Simulation summary

| compound | symmetry | system | experimental value | method | remark | calculated smallest direct gap [eV] |
|---|---|---|---|---|---|---|
| hafnium titanium oxide Hf<sub>2</sub>TiO<sub>6</sub> | Immm | at 4 gigapascals | - | r2SCAN0 | - | 4.359 |
| chalcopyrite CuGaS2 | I-42d | started as Cc | band gap 2.53 eV (chalcopyrite, 298 K, direct) | HSEsol | - | 1.889 |
| wurtzite cadmium telluride | P6<sub>3</sub>mc | - | CdTe (hexagonal, P63mc): optical gap 1.41 eV (SILAR-grown polycrystalline film, 272 nm thick, grain size about 22 nm) | PBE0 | - | 1.962 |
| cadmium selenide | - | free-standing 2D crystal | - | HSE06 | - | 2.358 |
| rutile titanium dioxide | P4<sub>2</sub>/mnm | - | smallest direct gap 3.2 eV (rutile) | GW (G0W0 from LDA) | - | 3.254 |
| magnesium metasilicate | C2/m | uniaxial strain ∥ [010]: +2.25% | unstrained MgSiO3 (enstatite, Pbca): band gap 8.8 eV (300 K, normal-incidence specular reflectance) | HSE06@PBE | - | 6.311 |
| strontium zinc molybdenum oxide Sr<sub>2</sub>ZnMoO<sub>6</sub> | Fm-3m | uniaxial strain ∥ [001]: +1% | - | HSE03 | - | 3.516 |
| wurtzite GaN | P63mc | - | band gap 3.4 eV (wurtzite, optical) | PBE0 | - | 3.534 |
| scandium indium gallium nitride ScInGaN<sub>3</sub> | P3m1 | - | - | AM05 | - | 1.761 |
| SnGeSiN<sub>4</sub> | Cm | (001) plane strained biaxially by -0.5% | - | PBE0@PBE | - | 3.033 |
| NbMnCoAl intermetallic | F-43m | (001) plane strained biaxially by -1% | - | PBEsol0 | doubtful: the step to a band edge, which was taken from another method's bands, may not hold here | 1.827 |
| In3AlO6 | R3 | - | - | HSE06@PBE | - | 3.631 |
| LuNaSSe | I4<sub>1</sub>md | using the LuAgSSe cell parameters | - | LDA | - | 1.821 |
| GeSi<sub>2</sub>N<sub>4</sub> | P2<sub>1</sub>/m | +2% strain along the [010] axis, no transverse cell relaxation | - | HSE06@PBE | - | 5.202 |
| YF3 | Pm-3m | - | - | LDA | - | 7.594 |
| Sn<sub>2</sub>GeSi<sub>3</sub>N<sub>8</sub> | Pm | (001) plane strained biaxially by -0.5% | - | GGA-PBE | - | 2.050 |